| compound | space group | case | method | remark | result | experiment |
|---|---|---|---|---|---|---|
| Hf2N2O | I4/mmm | - | PET-MAD-S 1.6 (machine-learned potential) | - | volume 17.4 Å³/atom | - |
| Bi3Li12Sb | Pm-3m | - | DFT-LDA | - | formation energy -0.64 eV/atom | - |
| B20 iron monosilicide | - | (001) plane strained biaxially by +3% | HSE12 | doubtful: the k-points may have missed a band edge, or a crossing of bands | calculated smallest direct gap 1.977 eV | unstrained FeSi (P213): smallest direct gap = 0.08 eV (single crystal, 4.2 K, infrared reflectivity and THz spectroscopy) |
| Ir4TiHf3 | Imm2 | - | DFT (r2SCAN) | - | volume 16.8 Å³/atom | - |
| Pd2Si3 | P63/mmc | uniaxial strain ε = +2.4% along [0001] | DFT-LDA | - | volume 15.4 Å³/atom | - |
| YGe3 | Pm-3m | - | DFT (r2SCAN) | doubtful | mean Fermi velocity 7.704 10⁵ m/s | - |
| barium dioxide | Cmcm | - | sX-LDA | - | volume 19.2 Å³/atom | BaO2 (I4/mmm): volume = 16.33 Å³/atom (diffraction) |
| Tl2GaZr | I4/mmm | - | optB88-vdW | - | density of states within about 0.2 eV of the Fermi level 0.366 states/eV per atom; mean Fermi velocity 6.554 10⁵ m/s | - |
| AlB2P3 | P3m1 | - | SOGGA | - | lowest optical phonon at the zone centre (negative if imaginary) 100.8 cm⁻¹ | - |
| PtScLiSi | F-43m | (001) plane strained biaxially by +1% | SevenNet-l3i5 (machine-learned potential) | - | volume 15.1 Å³/atom | - |
| GaNiSc | P63/mmc | - | DFT (PBEsol) | - | volume 15.2 Å³/atom | - |
| titanium monosilicide | P4/mmm | lattice parameters set to TiAl values | DFT (PBEsol) | - | resistivity times mean free path, ρλ (along c) 10.26 10⁻¹⁶ Ω m² | - |
| TaW4Ti | Cmm2 | - | vdW-DF2 | - | calculated band gap 0.00 eV | - |
| PdTa2 | Fmmm | - | MS-PBEl | - | volume 16.6 Å³/atom | - |
| Ga2Ti2La | I4/mmm | - | DFT (PBEsol) | - | magnetic moment 0.29 μB/atom | - |
| Hf2WGa3 | R-3m | on the lattice of Hf2WAl3 | DFT (r2SCAN) | - | density of states within about 0.2 eV of the Fermi level 0.469 states/eV per atom | - |
| CsK3Cl4 | Cmmm | +4.5% biaxial strain in the (010) plane | DFT (PBEsol) | - | energy relative to the unstrained cell 14.79 meV/atom; mean in-plane stress, positive in tension 1.379 GPa | - |
| MnZnSe2 | P-4m2 | - | rVV10+SOC | not the ground state | magnetic moment 1.25 μB/atom | - |
| zinc-blende SrO | F-43m | - | AFQMC | - | bulk modulus 64 GPa | SrO (phase not stated): bulk modulus = 87.7 GPa (80 K, from single-crystal elastic constants) |
| AuAgCs2Te2 | P-6m2 | uniaxial strain ε = -1% along [0001] | PET-OMat-S+D3(BJ) (machine-learned potential) | - | lowest optical phonon at the zone centre (negative if imaginary) 32.80 cm⁻¹ | - |
| Mg2STe | P3m1 | - | GW (G0W0@r2SCAN) | - | calculated smallest direct gap 3.163 eV | - |
| InAu5 | R32 | - | DFT-LDA | - | density of states within about 0.2 eV of the Fermi level 0.306 states/eV per atom | - |
| Cd2CaO3 | P-3m1 | - | HLE16 | - | calculated smallest direct gap 2.183 eV | - |
| caesium silver bismuth bromide double perovskite | - | P = 1 GPa | DFT (PBEsol) | - | bulk modulus 32 GPa | Cs2AgBiBr6 (Fm-3m) at ambient pressure: bulk modulus = 27.3 GPa |
| PdNiP | P-62m | - | MACE-MPA-0 (machine-learned potential) | - | lowest optical phonon at the zone centre (negative if imaginary) 82.19 cm⁻¹ | - |
| CuZr2Ge | P4/mmm | lattice parameters set to Ti2CuGe values | hybrid DFT (HSE06) | - | lowest optical phonon at the zone centre (negative if imaginary) 113.2 cm⁻¹ | - |
| Hg4MgSTe4 | I-4m2 | P = 3 GPa | DFT (r2SCAN) | - | change in volume -5.966 % | - |
| AlZnMg | P-62m | - | revTPSS | - | density of states within about 0.2 eV of the Fermi level 0.339 states/eV per atom | - |
| In3Ni2 | P-3m1 | uniaxial strain ε = +1.6% along [11-20] | hybrid DFT (HSE06) | - | calculated band gap 0.00 eV | - |
| BaIn2O4 | P6322 | - | DFT (r2SCAN) | - | volume 19.3 Å³/atom | BaIn2O4 (P21/c): volume = 14.68 Å³/atom (diffraction) |
| Tl2PdF6 | Fm-3m | uniaxial strain ε = -2.25% along [110] | DFT-LDA | - | energy relative to the unstrained cell 0.810 meV/atom; uniaxial stress, positive in tension -0.632 GPa | - |
| M'-type lutetium orthotantalate | - | +2.4% biaxial (100) strain at constant perpendicular cell length | DFT (r2SCAN) | - | static dielectric constant 24.4 | unstrained LuTaO4 (M'-type fergusonite, P2/a, P2/c): static permittivity = 16.2 (ceramic, 300 K, infrared reflectivity fit) |